When As substituting for Se in Mo2SeTe3 in P3m1 (1 in 4) is calculated with rev-vdW-DF2, the lattice constant a is 3.488 Å, the lattice constant c is 13.56 Å, the mean distance from the doped site to its 3 nearest neighbours is 2.550 Å and the change in volume per atom is -0.934 %. We ran GGA-PBE on a Cu atom occupying a Cd lattice site in CdMg2PAs in P3m1, No. 156 (on 1 of 6 sublattice sites) and found that its lattice constant a is 4.192 Å, its lattice constant c is 6.848 Å, its mean distance from the doped site to its 4 nearest neighbours is 2.473 Å and its change in volume per atom is -1.923 %. Experiment gives SrFCl (P4/nmm) a = 4.126 Å (PbFCl type). When matlockite-type SrFCl in P4/nmm is calculated with GGA-PBE, the lattice constant a is 4.165 Å and the lattice constant c is 7.054 Å. We ran GGA-PBEsol on a N atom occupying a C lattice site (site 5 of 5) in TaSi4C5 in P3m1, No. 156 (on 1 of 20 sublattice sites) and found that its lattice constant a is 3.124 Å, its lattice constant c is 13.09 Å, its mean distance from the doped site to its 4 nearest neighbours is 1.931 Å and its change in volume per atom is -0.487 %. We ran PBE+D3(BJ) on a Ge atom occupying a Ga lattice site (site 1 of 4) in Ga4Se3S in P3m1, No. 156 (on 1 of 16 sublattice sites) and found that its lattice constant a is 3.756 Å, its lattice constant c is 15.73 Å, its mean distance from the doped site to its 4 nearest neighbours is 2.533 Å and its change in volume per atom is 0.770 %. As measured, La5Sb3 (P63/mcm) has a = 9.42, c = 6.62 Å (D8_8). We ran r²SCAN on La5Sb3 in P63/mcm, No. 193 and found that its lattice constant a is 9.588 Å and its lattice constant c is 6.670 Å. We ran r²SCAN on Ga9In2GeAs12 in P3m1, No. 156 (long dopant–dopant distance) and found that its lattice constant a is 8.131 Å, its lattice constant c is 20.08 Å and its shortest distance between the two Ge atoms is 6.548 Å. In experiments on YTaO4 (C2/c), b = 10.931 Å (powder X-ray diffraction, on the paper's own axes). We ran GGA-PBE on M-YTaO4 in C2/c and found that its lattice constant a is 7.030 Å, its lattice constant b is 11.07 Å and its lattice constant c is 5.095 Å.